DFT results

At the MS-PBEl level, MgLaZnIn (F-43m) shows a volume of 24.6 Å³ per atom.
According to SevenNet-l3i5 (machine-learned potential), Cu2CdSiSe4 (Pmn21) (+2% uniaxial strain along [010]) has a volume of 23.3 Å³ per atom.
At the OFR2 level, Y3AlN (Pm-3m) shows a volume of 21.3 Å³ per atom.
According to rVV10, BClBrI (P2_1/m) (under 1 GPa pressure) has a volume of 28.7 Å³ per atom.
According to PET-MAD-S 1.6 (machine-learned potential), AuCuGa2O4 (P-6m2) has a volume of 11.5 Å³ per atom.
At the MACE-MPA-0 (machine-learned potential) level, Cd3HgSb4As2P2 (Cm) shows a volume of 26.8 Å³ per atom.
Experimentally, GeS2 (I-42d) has a volume of 22.88 Å³/atom (diffraction). At the LDA level, GeS2 (P41212) shows a volume of 21.5 Å³ per atom.
According to SevenNet-l3i5 (machine-learned potential), Rb5InC2O6F2 (Pm) has a volume of 20.2 Å³ per atom.
According to PBEsol, Au2GaBS4 (I-4) has a volume of 18.1 Å³ per atom.
At the HSE03 level, Ta3In (P6_3/mmc) shows a volume of 18.9 Å³ per atom.
According to EAM (force field), Pt8AgAu (P2/m) has a volume of 15.3 Å³ per atom.
At the r²SCAN+SOC level, Ti4Ta4CrMo (P-1) (-3.6% biaxial strain parallel to (001)) shows a volume of 16.0 Å³ per atom.
At the r2SCAN level, ZrMoZn6 (P4/mmm) shows a volume of 15.4 Å³ per atom.
According to LDA, MgCd3O4 (Cmmm) has a volume of 11.8 Å³ per atom.
At the r2SCAN level, Pb2BO3Br (P321) shows a volume of 20.9 Å³ per atom.
In the lab, YO2 (P21/c) shows a volume of 17.16 Å³/atom (diffraction). At the HSE06 level, YO2 (P-1) shows a volume of 13.4 Å³ per atom.
According to BEEF-vdW, CsRbLi3Br5 (Cm) has a volume of 31.9 Å³ per atom.
According to PBEsol, Sc2VC2 (C2/c) has a volume of 13.2 Å³ per atom.
At the r2SCAN level, Ge3Si2 (R-3m) shows a volume of 21.6 Å³ per atom.
At the GFN1-xTB (tight binding) level, InGa4P2As3 (R3m) (under 3 GPa pressure) shows a volume of 22.6 Å³ per atom.
At the PET-OMat-S (machine-learned potential) level, KAuS3 (C2/c) shows a volume of 29.1 Å³ per atom.
According to r²SCAN+SOC, Nb3Ru4Al (I4/mmm) has a volume of 15.1 Å³ per atom.
According to PBEsol, Al7PAs4Sb2 (R3m) has a volume of 24.2 Å³ per atom.
At the PBEsol level, Ti2MoGeSi5 (C2) shows a volume of 13.8 Å³ per atom.